Calculated properties

Mg2In6Sn (C2/m) was studied in r²SCAN+rVV10, where its average volume per atom equals 24.4 A^3/atom.

Within DFT-HSE06, rhombohedral AgNO₃ (R3m) is found to have an average volume per atom of 13.3 A^3/atom. In the lab, AgNO3 (Pbca) shows a volume of 12.97 Å³/atom (diffraction).

Within r²SCAN+rVV10, Ag2CdGeS4 (Pmn21) is found to have an average volume per atom of 22.6 A^3/atom.

triclinic Ga₈RuTa₇F₄₈ (P1) was studied in DFT-r2SCAN, where its average volume per atom equals 15.8 A^3/atom.

Within DFT-r2SCAN, monoclinic Na₂ZnSiO₄ (Pc) is found to have an average volume per atom of 12.5 A^3/atom. Measurements on it find a volume of 12.51 Å³/atom (diffraction).

Within DFT-PBEsol, monoclinic Hf₄CO (P2₁/c) is found to have an average volume per atom of 15.4 A^3/atom.

tetragonal LaMgGeSi (I4₁/amd) was studied in DFT-r2SCAN, where its average volume per atom equals 22.1 A^3/atom.

rhombohedral Cd₁₂Zn₄TeSe₁₅ (R3m) was studied in r²SCAN+rVV10, where its average volume per atom equals 27.1 A^3/atom.

Within r²SCAN+rVV10, rhombohedral CuSb₃ (R3̄m) is found to have an average volume per atom of 23.7 A^3/atom.

Within DFT-PBEsol, hexagonal Ti₂SiN (P6₃/mmc) is found to have an average volume per atom of 12.0 A^3/atom.

Within r²SCAN+rVV10, triclinic Ca₄HfN₄ (P1̄) is found to have an average volume per atom of 16.6 A^3/atom.

Within DFT-r2SCAN, tetragonal Y₂FeAl₈ (P4/mmm) is found to have an average volume per atom of 18.1 A^3/atom.

hcp Mg was studied in DFT-r2SCAN, where its average volume per atom equals 22.6 A^3/atom. Measurements on Mg (P63/mmc) find a volume of 23.79 Å³/atom (diffraction).

Within DFT-r2SCAN, hexagonal Zr₆RuBi₂ (P6̄2m) is found to have an average volume per atom of 22.6 A^3/atom.

tetragonal K₃TeF₇ (P4/mbm) was studied in r²SCAN+rVV10, where its average volume per atom equals 17.0 A^3/atom.

Within DFT-r2SCAN, tetragonal Ba₂HfO₄ (I4/mmm) is found to have an average volume per atom of 16.7 A^3/atom.

NbVSi4 (P2) was studied in DFT-r2SCAN, where its average volume per atom equals 13.6 A^3/atom.

monoclinic CaZn₃₁O₁₆S₁₆ (C2) was studied in r²SCANh, where its average volume per atom equals 15.3 A^3/atom.

Within DFT-r2SCAN, Y16MgRu15O48 (P-1) is found to have an average volume per atom of 11.4 A^3/atom.

Within r²SCAN+D4, triclinic Al₈C₃₂AsN₁₅H₃₂Br₂₄ (P1) is found to have an average volume per atom of 15.8 A^3/atom.

Within DFT-HSE06, Y4Ga2O9 (P21/c) is found to have an average volume per atom of 14.0 A^3/atom.

Within DFT-r2SCAN, FeRh36Sn23 (R3) is found to have an average volume per atom of 17.7 A^3/atom.

monoclinic Cd₂Sn₂As₃P (C2) was studied in DFT-r2SCAN, where its average volume per atom equals 27.6 A^3/atom.

Within DFT-r2SCAN, NaCl-type TbP is found to have an average volume per atom of 23.1 A^3/atom. Experiment gives it a volume of 23.00 Å³/atom (diffraction).